DFT results

ZrWN2 (P-6m2, #187) was studied in PBEsol, where its heat of formation equals -1.04 eV per atom.

Within r²SCAN, Ga2AlN3 (Immm, #71) (-1% strain applied along the [001] axis) is found to have a calculated band gap of 1.98 eV. Measurements on Ga2AlN3 (alloy, P63mc) find a band gap of 4.09 eV (film, photoluminescence peak).

Within LAK, Sc2InAlN4 (Cmmm, #65) (-2% strain applied along the [100] axis) is found to have a reciprocal of the direction-averaged inverse hole effective mass of 0.385 m_0, a strain energy per atom of 5.859 meV per atom and a uniaxial normal stress (compression negative) of -8.445 GPa.

strontium sulfite (P2_1/m, #11) was studied in r²SCAN, where its heat of formation equals -2.37 eV per atom. Experiment gives SrSO3 (phase not stated) a formation enthalpy of -1177 kJ/mol (298 K).